Mg₂BiNa₃O₆ (space group C2/m, no. 12) / G0W0@r2SCAN / onset of fast impact ionization (II) by conduction electrons in one-shot GW: 11.35 eV / calculated Eg (G0W0, as used in the ionization rates): 4.57 eV / onset energy of fast impact ionization for holes (G0W0): 8.0 eV / G0W0 quasiparticle lifetime of electrons 15 eV above the conduction band minimum: 2.99 fs
Mn₆Si₂B (space group P6̄2m, no. 189) / DFT (r2SCAN) / ρ: 6.53 g/cm^3 / E_coh: 4.09 eV atom⁻¹
TlBaVO4 (space group Pnma) / DFT (r2SCAN) / net magnetization: 0.0 Bohr magnetons per atom
VNdO₃ (space group P2₁/m, no. 11) / Meep, on r2SCAN+U with the gap of HSE06 / polarization contrast ratio of the wire grid at a wavelength of 248 nm: 4.0 dB / wire-grid pass-axis transmission (248 nm): 87 %
NbCuK₂S₄ (space group Fddd, no. 70) / HSEsol / average volume per atom: 26 Å³/atom [measured: volume = 26.50 Å³/atom (diffraction)]
SnBa₄S₅ (space group I4, no. 79) / r2SCAN+rVV10 / B0: 44 GPa
Ba₃O (space group R3̄, no. 148) / DFT (r2SCAN) (remark: the magnetic order is undecided) / largest local moment: 0.11 μ_B / magnetization: 0.14 T / magnitude of the spin polarisation P at the Fermi energy: 65 %
(0001)-oriented 2H-tungsten disulfide surface (space group P6₃/mmc, no. 194) / r2SCAN+rVV10 / ionization potential: 5.5 eV [measured: WS2 (R3m): ionisation energy = 5.74 eV (film, 1 layer)]
Ca3ZnTe4 (space group P-43m), (100) surface / r2SCAN+rVV10 / ionization potential: 5.3 eV
Zr2CuSi4 (space group Cmcm) / DFT (r2SCAN) / net magnetization: 0.0 Bohr magnetons per atom
HfAs2 (space group Pnma) / rev-vdW-DF2 / average volume per atom: 19 Å³/atom
delafossite copper scandium oxide (space group R3̄m, no. 166) / r2SCAN+U / G: 47 GPa / tensile modulus: 128 GPa